Computed values

TlTaCl6 (C2/c) was studied in r2SCAN+rVV10, where its volume equals 25.8 Å³/atom.
Within r2SCAN+U, Li2Co(CO3)2 (Fdd2) is found to have a volume of 10.8 Å³/atom.
Within DFT-r2SCAN, Zn3BeS4 (I-42m) is found to have a volume of 18.2 Å³/atom.
LiSrYS3 (Cmcm) was studied in DFT-r2SCAN, where its volume equals 22.3 Å³/atom.
Within r2SCAN+rVV10, δ-GaSe (P63mc) is found to have a volume of 24.6 Å³/atom. Measurements on it find a volume of 24.41 Å³/atom (diffraction).
Within revTPSS, ZrCu4Si2 (P42/mnm) is found to have a volume of 13.2 Å³/atom.
Within DFT-r2SCAN, ScPdZn (Cmcm) is found to have a volume of 17.1 Å³/atom.
Within DFT-r2SCAN, ZnIn2SnP4 (I-4) is found to have a volume of 24.0 Å³/atom.
NaTi8O13 (R-3) was studied in DFT-r2SCAN, where its volume equals 10.9 Å³/atom.
Within r2SCAN+D4, ordered BiOBr0.5Cl0.5 (P4/nmm) is found to have a volume of 19.9 Å³/atom.
HgSi8S (R3m) was studied in r2SCAN+rVV10, where its volume equals 20.9 Å³/atom.
As16S17 (P2) was studied in r2SCAN+rVV10, where its volume equals 26.1 Å³/atom.